First-principles data

Cs2SnI6 (Fm-3m) by DFT (PBEsol) → cell volume per atom 42.9 A^3/atom; vs experimental value: volume = 43.67 Å³/atom (293 K, diffraction)